{"formula": "monoclinic GaSc4B2N7", "sg": "No. 8", "xc": "PET-OMat-S (machine-learned potential)", "bulk modulus [GPa]": 118}
{"formula": "cubic diamond (carbon)", "xc": "DFT-PBE", "bulk modulus [GPa]": 436, "experimental value": "bulk modulus = 420 GPa (diamond, single crystal)"}
{"formula": "RuCo2TiSi4", "sg": "R-3m", "xc": "SevenNet-0 (machine-learned potential)", "bulk modulus [GPa]": 180}
{"formula": "rhombohedral Ge3Sn3N8", "sg": "No. 146", "xc": "PET-OMat-S (machine-learned potential)", "bulk modulus [GPa]": 123}
{"formula": "zinc-blende aluminum nitride", "xc": "PET-OMat-S+D3(BJ) (machine-learned potential)", "bulk modulus [GPa]": 198, "experimental value": "AlN (P63mc): bulk modulus = 205 GPa"}
{"formula": "orthorhombic PtGe4", "sg": "No. 68", "xc": "PET-MAD-S 1.6 (machine-learned potential)", "bulk modulus [GPa]": 92}
{"formula": "cubic hafnium diselenide", "sg": "No. 205", "xc": "PBE+D3(BJ)", "bulk modulus [GPa]": 92}
{"formula": "Ni2NCl", "sg": "P-4m2", "xc": "DFT-PBEsol", "bulk modulus [GPa]": 109}
{"formula": "tetragonal Sn2LaKO6", "sg": "No. 123", "xc": "DFT (r2SCAN)", "bulk modulus [GPa]": 168}
{"formula": "NiAs-type molybdenum mononitride", "sg": "No. 194", "xc": "DFT (r2SCAN)", "bulk modulus [GPa]": 360, "experimental value": "MoN (P63mc): bulk modulus = 360 GPa (polycrystal, ultrasonic velocities)"}
{"formula": "monoclinic HgCdSe2", "sg": "No. 8", "xc": "Stillinger-Weber (force field)", "bulk modulus [GPa]": 53}
{"formula": "monoclinic In4P2NSb", "sg": "No. 8", "xc": "PET-MAD-S 1.6 (machine-learned potential)", "bulk modulus [GPa]": 68}